Computed values

crystal	space group	case	expt.	functional	result
IrSrLi	Pnma	-	-	r2SCAN meta-GGA	mean atomic volume 20.5 Å^3/atom
RaThBr6	Cmme	-	-	r²SCAN+rVV10	density ρ 5.75 g/cm³; energy relative to competing phases 56 meV per atom; E_coh 4.24 eV/atom
CoSI	F-43m	-	-	HSE06 hybrid DFT	computed minimum vertical gap between the valence and conduction bands 1.91 eV
RuBaO3	P6_3/mmc	NM calculation	-	r2SCAN meta-GGA	density ρ 6.61 g/cm³; E_coh 5.36 eV/atom; N(EF) 0.761 per eV per atom
Pu2La3Sb3	P6_3/mcm	-	-	DFT (PBE)	largest local moment 5.52 μB; magnetic polarization J 0.65 T; absolute DOS spin polarization at EF 46 %; energy by which FM order is favored over the best competing order 2 meV per magnetic atom
TlB2F7	Pa-3	-	-	r²SCAN0	computed bandgap 8.60 eV
Cu2RbI3	Cmcm	-	-	r²SCAN+rVV10	density ρ 4.97 g/cm³; energy relative to competing phases 12 meV per atom; E_coh 2.93 eV/atom
PdP2O6	Pmna	-	volume 13.41 Å³/atom (diffraction)	DFT (PBE)	mean atomic volume 14.5 Å^3/atom